Simulation summary

RPBE gives hemimorphite (Zn₄Si₂O₇(OH)₂·H₂O) a volume of 12 Å³ per atom. When Zn4Si2O7(OH)2·H2O (Imm2) is measured, the volume is 11.46 Å³/atom (70 K, diffraction).
vdW-DF3-opt2 gives rock-salt PbTe (space group Fm-3m) a volume of 34 Å³ per atom. In the lab, PbTe (Fm-3m) shows a volume of 33.61 Å³/atom (298 K, diffraction).
HSE06 predicts that Zn₃P₂S₈ (space group P4̄n2) has a volume of 22 Å³ per atom. Experiment gives Zn3P2S8 (P-4n2) a volume of 21.31 Å³/atom (diffraction).
RPBE gives tetragonal potassium azide a volume of 19 Å³ per atom. Measurements on it find a volume of 16.62 Å³/atom (diffraction).
r2SCAN gives HoPO4 (space group I41/amd) a volume of 12 Å³ per atom. Experimentally, it has a volume of 11.86 Å³/atom (diffraction).
RPBE gives C15 ZrZn2 (space group Fd-3m) a volume of 17 Å³ per atom. Measurements on ZrZn2 (Fd-3m) find a volume of 16.86 Å³/atom (diffraction).
r²SCAN+D3 predicts that hexagonal MnPtGa (space group P6₃/mmc) has a volume of 15 Å³ per atom. Experiment gives MnPtGa (P63/mmc) a volume of 15.08 Å³/atom (diffraction).
PBE gives rock salt calcium telluride a volume of 33 Å³ per atom. When CaTe (Fm-3m) is measured, the volume is 31.93 Å³/atom (diffraction).
MACE-MPA-0 (a learned potential that was trained on PBE), at its own relaxed structure and not DFT's gives GaF3 (space group R-3c) a volume of 12 Å³ per atom. Experimentally, it has a volume of 11.77 Å³/atom (293 K, diffraction).
r²SCAN+D4 gives IrGe (space group Pnma) a volume of 15 Å³ per atom. Experimentally, it has a volume of 15.37 Å³/atom (diffraction).
r²SCAN+D4 predicts that AsSeI (space group P21/c) has a volume of 31 Å³ per atom. In the lab, it shows a volume of 30.09 Å³/atom (diffraction).
r²SCAN+D3 predicts that layered perovskite lanthanum dititanate (space group P2₁) has a volume of 13 Å³ per atom. Measurements on it find a volume of 12.65 Å³/atom (diffraction).
rev-vdW-DF2 gives ZnSb2O6 (space group P42/mnm) a volume of 12 Å³ per atom. Measurements on it find a volume of 11.19 Å³/atom (diffraction).
rVV10 gives SrSn₂Se₄ (space group Fdd2) a volume of 31 Å³ per atom. When it is measured, the volume is 28.99 Å³/atom (293 K, diffraction).
LDA gives Ti2CS (space group P63/mmc) a volume of 12 Å³ per atom. Measurements on Ti2CS (P63/mmc) find a volume of 12.49 Å³/atom (diffraction).
PBEsol predicts that VOCl (vanadium(III) oxide chloride) (space group Pmmn) has a volume of 16 Å³ per atom. Experimentally, it has a volume of 16.44 Å³/atom (diffraction).